First-principles data

Experimentally, unstrained CrSi2 (P6422) has a volume of 12.02 Å³/atom (diffraction). When C40 chromium disilicide (space group P6₂22) (+4.5% axial strain in the [112̄0] direction) is calculated with MACE-MPA-0 (machine-learned potential), the volume is 12.2 Å³ per atom.
We ran DFT-r2SCAN on orthorhombic Ca₂SnO₄ (dicalcium stannate) (space group Pbam) (at 3 GPa) and found that its static dielectric constant is 11.1.
When rhombohedral Hf₃Si₃N₈ (space group R3̄m) is calculated with r2SCAN+rVV10, the volume is 10.7 Å³ per atom.
When unstrained CdCu2SiS4 (orthorhombic, Pmn21) is measured, the band gap is 2.45 eV. We ran DD-r2SCANH on wurtz-stannite CdCu₂SiS₄ (with the lattice vectors of MnCu₂SiS₄) and found that its calculated band gap is 2.55 eV.